Simulation summary

When SnSiC2 [P6_3mc] (-1.5% uniaxial strain along [0001], other dimensions held) is calculated with LDA (remark: doubtful: it includes the strain energy of another functional's geometry), the strain energy is -5.468 meV atom⁻¹.
When wurtzite lithium chloride (at 1 GPa) is calculated with HSE06@PBE, the calculated energy gap is 7.3 eV. In experiments on LiCl (rock-salt, Fm-3m) at ambient pressure, the band gap is 9.5 eV (approximate).
When AsGa3N4 [P3m1] is calculated with PBE, the average volume per atom is 13 Å3/atom.
When CdSnPSb [R3m] is calculated with PBEsol, the calculated density is 5.322 g/cm^3, the ⟨dNN⟩ is 2.623 Å, the a is 4.376 Å, the unit-cell parameter c is 21.67 Å and the avg. NN distance at the Sn site (4 neighbors) is 2.702 Å.
When zinc germanium dinitride [R3m] is calculated with vdW-DF-cx, the calculated energy gap is 0.0 eV. In experiments on ZnGeN2 (Pna21), the band gap is 3.3 eV (approximate value).
When TiCo2Ta [P4/mmm] is calculated with EAM (force field) (remark: not the ground state), the second-order elastic constant C11 is 259.1 GPa, the second-order elastic constant C12 is 45.55 GPa, the second-order elastic constant C13 is 143.5 GPa, the second-order elastic constant C33 is 204.6 GPa and the second-order elastic constant C44 is 82.36 GPa.
When Na3BaLuSe4 [P-43m] (+1% uniaxial strain along [001]) is calculated with PBEsol, the average volume per atom is 33 Å3/atom.
We ran PBE+U on Eu3Pd6Sn5 [Pmmn] and found that its a is 4.604 Å, its b is 13.74 Å and its unit-cell parameter c is 9.925 Å.
We ran LDA on TiSiC2 [P6_3mc] (+3% uniaxial strain along [0001], other dimensions held) and found that its calculated energy gap is 1.1 eV.
When BaMnPBi [I4/mmm] (-1.5% uniaxial strain along [001]) is calculated with PBE (remark: not the ground state), the calculated energy gap is 0.0 eV.
When BFN [P4/mmm] (-0.75% biaxial strain in the (001) plane) is calculated with PBEsol, the average volume per atom is 13 Å3/atom.
We ran LAK on Cd2SSe [R-3m] and found that its calculated energy gap is 0.6 eV.
When a sheet of molybdenum(IV) sulfide (-0.5% uniaxial strain along a shortest lattice vector) is calculated with Stillinger-Weber (force field), the strain energy is 0.212 meV atom⁻¹ and the in-plane uniaxial stress (+ tensile, − compressive) is -0.488 N/m.
We ran r2SCAN on Si2CGe [P3m1] (-3.6% uniaxial strain along [0001]) and found that its avg. transverse strain εT is 0.721 %.
We ran PET-OMAD-S (machine-learned potential) on cesium hexachlorotellurate [Fm-3m] (on the lattice of Rb2TeCl6) (remark: without LO-TO splitting) and found that its highest Γ-point phonon frequency is 285 1/cm. Measurements on unstrained Cs2TeCl6 (Fm-3m) find a highest zone-centre phonon of 289 cm⁻¹ (single crystal, Raman).
We ran PET-OMat-S (machine-learned potential) on Si2GeN4 [P21/m] (+2% uniaxial strain along [100]) and found that its average volume per atom is 11 Å3/atom.
When Na2MnNiO3 [P2_12_12_1] is calculated with PBE+U, the ΔHf is -1.5 eV/atom.
We ran PBE on a sheet of ZrSSe and found that its in-plane ⟨Y2D⟩ is 66.89 N/m.
When LaYAl2O6 [R32] (-0.5% uniaxial strain along [0001]) is calculated with PBE, the avg. transverse strain εT is 0.090 %.
When Cd2SeTe [P3m1] is calculated with AM05, the lowest zone-centre optic mode frequency (negative when imaginary) is 31.34 1/cm.
We ran PBEsol on a sheet of molybdic oxide and found that its E_vac − E_VBM is 8.5 eV.
When SnSi2Ge3 [P3m1] (-2.4% biaxial strain in the (11-20) plane, other dimensions held) is calculated with PBE, the ⟨dNN⟩ is 2.428 Å, the d_min(Sn–first shell) is 2.554 Å and the longest Sn bond length in the first coordination shell is 2.622 Å.
When LaTeCl [P4/nmm] (-2.4% uniaxial strain along [110]) is calculated with r2SCAN, the lowest zone-centre optic mode frequency (negative when imaginary) is 55.76 1/cm.
When Sn2CGe [P-4m2] is calculated with PBEsol, the ΔHf is 0.6 eV/atom.
When AlHfGeN [P-6m2] (at 1.5 GPa) is calculated with LDA, the electronic DOS in a window of about ±0.2 eV centered on the Fermi energy is 0.220 states/eV per atom.
We ran r2SCAN on TiMoH [Amm2] (-2.4% biaxial strain in the (001) plane, other dimensions held) and found that its electronic DOS in a window of about ±0.2 eV centered on the Fermi energy is 0.603 states/eV per atom and its mean Fermi speed is 4.505 10⁵ m/s.
When Ga3Al2P5 [R3m] (on the lattice of Ga3Al2As5) is calculated with PET-OMat-S (machine-learned potential), the lowest zone-centre optic mode frequency (negative when imaginary) is 57.92 1/cm.
When K3Na3Au6As4 [Cm] is calculated with PET-OMat-S (machine-learned potential), the lowest zone-centre optic mode frequency (negative when imaginary) is 24.88 1/cm.
We ran PBEsol on KNbSe3 [R3m] and found that its lowest zone-centre optic mode frequency (negative when imaginary) is 22.21 1/cm.
We ran vdW-DF-cx on WPt3 [I4/mmm] and found that its electronic DOS in a window of about ±0.2 eV centered on the Fermi energy is 0.719 states/eV per atom and its mean Fermi speed is 4.112 10⁵ m/s.
We ran CHGNet 0.3.0 (machine-learned potential) on beta-zinc metaphosphate (+2% uniaxial strain along [100]) and found that its strain energy is 1.015 meV atom⁻¹ and its applied uniaxial stress (σ > 0 for tension) is 1.144 GPa.
When delafossite CuRhO2 [R-3m] (+1.6% uniaxial strain along [1-100]) is calculated with PET-OMAD-S (machine-learned potential), the strain energy is 1.104 meV atom⁻¹ and the applied uniaxial stress (σ > 0 for tension) is 1.930 GPa.